Computed values

With LDA, we obtain for GaAlAsSb in P3m1 a second-order elastic constant C13 of 28.53 GPa, a second-order elastic constant C33 of 137.1 GPa and a second-order elastic constant C44 of 29.64 GPa. With PBE, we obtain for In3AsSb2 in I-4m2 a volume per atom of 34 Å3/atom. Calculations on the La-Y-Al compound LaY3Al8 in I-42d with PET-OMat-S (machine-learned potential) yield a polycrystalline transverse sound velocity of 3.666 km/s and a Debye temperature (elastic) of 436.9 K. With WC, we obtain for GeSi3C4 in P3m1 a theoretical Eg^dir of 3.219 eV. With PET-OMAD-S (machine-learned potential), we obtain for Hg5S4Se in I-4m2 a lowest zone-center optical phonon frequency (negative if imaginary) of 16.29 1/cm. With PBEsol, we obtain for GaAlN2 (gallium aluminum nitride) in P3m1 (+0.5% biaxial strain in the (0001) plane) a theoretical Eg^dir of 2.714 eV. With PBEsol, we obtain for CaMgTe2 (calcium magnesium telluride) in P3m1 (+2.4% biaxial strain in the (0001) plane) (remark: without LO-TO splitting) a top zone-centre optical mode of 234 1/cm. With PBE, we obtain for rutile HfO2 in P42/mnm an electron effective mass m* of 0.74 m_0. With PET-OMAD-S (machine-learned potential), we obtain for δ-titanium nitride (+1.6% uniaxial strain along [111]) a volume per atom of 9 Å3/atom. In the lab, unstrained TiN (Fm-3m) shows a volume of 9.51 Å³/atom (diffraction). With PBEsol, we obtain for the Zr-Ir-Cu compound Zr4IrCu3 in P4/mmm an enthalpy of formation of -0.3 eV/atom. With PBE, we obtain for Sc2Fe3NiSi4 in Pma2 an enthalpy of formation of -0.7 eV/atom. With r2SCAN, we obtain for NiAl (nickel monoaluminide) in P-6m2 a near-Fermi-level density of states (DOS, window half-width ≈ 0.2 eV) of 0.356 states/eV per atom and a Fermi velocity averaged over the Fermi surface of 6.506 10⁵ m/s. Calculations on Cd4Te3Se in P-43m with r2SCAN (remark: without LO-TO splitting) yield a top zone-centre optical mode of 162 1/cm. With PBE, we obtain for LiOsSi2O6 in Fm-3m (remark: without LO-TO splitting) a top zone-centre optical mode of 823 1/cm. With rev-vdW-DF2, we obtain for NbW3Se8 in P-6m2 an enthalpy of formation of -0.6 eV/atom. Calculations on TiVO4 in Pc (+3% biaxial strain in the (010) plane, other dimensions held) with PET-OMat-S (machine-learned potential) yield a strain energy Es of 22.01 meV/atom and an average in-plane stress (tensile positive) of 10.25 GPa.